First-principles data

formula; symmetry; system; method; remark; result; measured
In2AgSc3; P-3m1; point defect Cd_Ag, site fraction 1/6; r2SCAN meta-GGA; -; "lattice constant a 4.971 Å; lattice constant c 12.18 Å; mean distance from the doped site to its 14 nearest neighbours 3.248 Å; change in volume per atom 0.393 %"; -
Sr2GdO4; Pbam; (010) surface, 15.1 Å film; HSE06 hybrid DFT; doubtful; electron affinity 3.95 eV; -
famatinite-type In0.75Ga0.25As; -; -; HSE06 hybrid DFT; -; "theoretical widest gap near the Fermi level 0.557 eV; theoretical gap between filled and empty levels 0.557 eV"; In0.75Ga0.25As (alloy, F-43m): band gap 0.57 eV (13 K, photoluminescence)
Al3FeTi2(10-10) slab; P63/mmc; 4.4 Å thick film; HSE06 hybrid DFT; -; theoretical band gap 0.00 eV; -
SnSi6C2Ge5; P1; As substituting for Ge (site 1 of 5), 1 in 10; HSE06 hybrid DFT; -; density of states within about 0.4 eV of the Fermi level 0.106 states/eV per atom; -
scheelite VGdO4; -; -; BEEF-vdW; -; magnetic moment 1.17 μB/atom; -
Hg2CdSeTe2; C2; point defect Al_Cd, site fraction 1/4; r2SCAN meta-GGA; -; substitution energy 0.78 eV; -
GaAl6P6As; R3m; neutral F interstitial, 42-atom cell; MS1; -; "theoretical widest gap near the Fermi level 1.854 eV; theoretical gap between filled and empty levels 0.000 eV"; -
TaSe2; R-3m; isolated sheet, 4L; optB88-vdW; -; cleavage energy 0.42 J/m2; -
AlNiPdRh(110) slab; F-43m; 6.3 Å thick film; HSE12s; -; "density of states within about 0.2 eV of the Fermi level 0.225 states/eV per atom; spin polarisation near the Fermi level 11.48 %; largest spin moment on one atom 1.615 μB"; -
Ga4La9(001) slab; I4/m; 7.6 Å thick film; DFT (PBEsol); -; work function 3.01 eV; -
ZrTiHfS3Se3; R3; -; PET-OMat-S+D3(BJ) (machine-learned potential); -; "elastic constant C44 16.26 GPa; highest zone-centre vibration of the computed cell 323.6 cm⁻¹; Poisson's ratio (Hill average) 0.223"; -